Simulation summary

Cs$_{2}$SnCl$_{2}$At$_{2}$ [I4/mmm], 1 GPa
functional: HSE12
calculated band gap: 2.14 eV

AgC5N6H3 [P21/c]
functional: r2SCAN meta-GGA
longest distance from H to its first shell of neighbours: 1.085 Å

KAuSe$_{2}$ [P4/mbm]
functional: SevenNet-0 (machine-learned potential)
volume: 29.1 Å³/atom
measured: volume = 27.16 Å³/atom (diffraction)

ordered Rb$_{1.5}$K$_{0.5}$CuSb [Pm]
functional: BEEF-vdW
remark: doubtful
hole mass (harmonic mean over directions): 1.822 m_e